DFT results

Within GGA-PBE, InGaPAs (R3m) (with the lattice vectors of InAlPAs) is found to have a lowest ω_opt(Γ) (< 0 if imaginary) of 54.99 1/cm.
Pb₃Sn₃S₅Se (Cm) (-4.5% isotropic strain within the (001) plane) was studied in GGA-PBEsol, where its lattice parameter a equals 13.17 Å, its b lattice parameter equals 3.957 Å, its cell parameter along the c axis equals 11.86 Å, its density ρ equals 6.954 g/cm^3 and its perpendicular strain ε⊥ along the (001) normal equals 5.418 %.
WAl₃N₄ (P6̄m2) was studied in GGA-PBE, where its cell volume per atom equals 9.2 Å³ per atom.
Ba2RuMnBi4 (I-4m2) was studied in MACE-MPA-0 (machine-learned potential), where its enthalpy of formation equals -0.27 eV atom⁻¹.
Within PBE+U, GdFeCo₃C (P6/mmm) is found to have a calculated k-mesh bandgap (can be wider than the actual bandgap, values under 0.1 eV given as 0) of 0.00 eV.
LaSbRu2O6 (R32) was studied in GGA-PBEsol, where its DOS within ~0.2 eV of EF equals 0.572 states/eV per atom, its spin polarization P close to the Fermi level equals -54.88 % and its maximum spin magnetic moment on a single atom equals 0.715 Bohr magnetons.
WMoSe₄ (C2/m) was studied in HSE06@PBE, where its calculated energy gap equals 1.23 eV. When Mo0.5W0.5Se2 (monolayer, P63/mmc) is measured, the optical gap is 1.57 eV (monolayer, 300 K, photoluminescence).
Within GGA-PBE, L12 PdNi₃ is found to have a DOS within ~0.2 eV of EF of 1.686 states/eV per atom, a mean Fermi velocity ⟨vF⟩ of 2.522 10⁵ m/s, a spin polarization P close to the Fermi level of -79.00 %, a modulus of rigidity (Hill average) of 82.34 GPa, an E_Hill of 215.1 GPa and a C11 of 256.2 GPa.
Ta₂NbWC₄ (R3m) (+4.5% [11̄00]/[112̄0] shear strain) was studied in revPBE, where its DOS within ~0.2 eV of EF equals 0.345 states/eV per atom.
Within GGA-PBE, In4NPAs2 (R3m) (-4.5% uniaxial strain along [0001]) is found to have a cell volume per atom of 24.7 Å³ per atom.
C40 moly disilicide was studied in r²SCAN (remark: without LO-TO splitting), where its ω_max(Γ) equals 418 1/cm. As measured, MoSi2 (I4/mmm) has a highest zone-centre phonon of 440 cm⁻¹ (Raman scattering).
Within vdW-DF-cx, HfZr₃O₈ (Pmm2) is found to have a CBM effective mass of 0.82 mₑ.
Within PBE+D3(BJ), InGa₃Se₃S (P3m1) (pressurized to 2 GPa) is found to have a calculated energy gap of 0.70 eV.
Within HSE06@PBE, a two-dimensional crystal of Ga₂SeS (remark: doubtful) is found to have a valence band maximum below the vacuum level of 6.65 eV.
Within GGA-PBEsol, FeNiGe₂ (Pmc2₁) (-1.5% isotropic strain within the (001) plane) is found to have a total magnetic moment per atom of 0.30 Bohr magnetons per atom.
Within GGA-PBEsol, PbLaScO4 (I4mm) (-1.5% uniaxial strain along [001]) is found to have a cell volume per atom of 14.5 Å³ per atom.
Within GGA-PBE, InAu₇O₄ (C2/m) is found to have a cell volume per atom of 19.3 Å³ per atom.
Within r²SCAN, CaCO₃ (calcium carbonate) (Pnma) (+1.6% isotropic strain within the (001) plane) is found to have a calculated energy gap of 5.51 eV.
Fe₅Co₂Ni₃ (P2/m) (+1% strain applied along the [010] axis) was studied in GGA-PBEsol, where its cell volume per atom equals 10.8 Å³ per atom.
Within r²SCAN, TaNb₂CP₂ (Cm) is found to have a cell volume per atom of 14.7 Å³ per atom.
Within r²SCAN, anatase titanium(IV) oxide is found to have a direction-averaged hole mass mh (harmonic mean) of 1.461 mₑ. As measured, it has a hole mass of 0.8 m_e (anatase).
InSb (indium monoantimonide) (Pmmn) was studied in GGA-PBE, where its cell volume per atom equals 28.9 Å³ per atom. Experimentally, InSb (F-43m) has a volume of 34.12 Å³/atom (diffraction).
Within GGA-PBE, a two-dimensional crystal of Pb₄S₂SeTe is found to have a CBM effective mass of 0.22 mₑ.
alpha′-Ag₃In (Pm3̄m) was studied in GGA-PBEsol, where its lowest ω_opt(Γ) (< 0 if imaginary) equals 97.20 1/cm.
1T-stannic selenide was studied in PBE+D3(BJ), where its bulk modulus K equals 34 GPa.
Within Stillinger-Weber (force field), a two-dimensional crystal of WMoS₄ (+3% in-plane uniaxial strain perpendicular to the shortest lattice vector) is found to have a strain-induced change in total energy of 8.362 meV per atom and an in-plane uniaxial stress (+ tensile, − compressive) of 3.124 N/m.
Within GGA-PBEsol, TlSbPBr (R3m) (+1.6% isotropic strain within the (0001) plane) is found to have a DOS within ~0.2 eV of EF of 0.113 states/eV per atom, a strain-induced change in total energy of 1.942 meV per atom and a mean in-plane normal stress in the tension-positive convention of 0.724 GPa.
A two-dimensional crystal of W₂SSe₃ was studied in PW91 (remark: doubtful), where its E_vac − E_CBM equals 3.58 eV.
Within LAK, Y3Sc4InN8 (Pm) (at 6 GPa) is found to have a calculated lowest direct bandgap of 1.057 eV.
hexagonal BaVSe3 (P63/mmc) (no spin) was studied in GGA-PBE, where its cell volume per atom equals 25.1 Å³ per atom. Experiment gives BaVSe3 (P63/mmc) a volume of 24.87 Å³/atom (diffraction).
Ca₂HfSnO₆ (Amm2) was studied in r²SCANh, where its calculated lowest direct bandgap equals 4.471 eV.
A sheet of As2Te3 (+4.8% biaxial strain in its plane) was studied in PBE+D3(BJ), where its valence band maximum below the vacuum level equals 5.03 eV.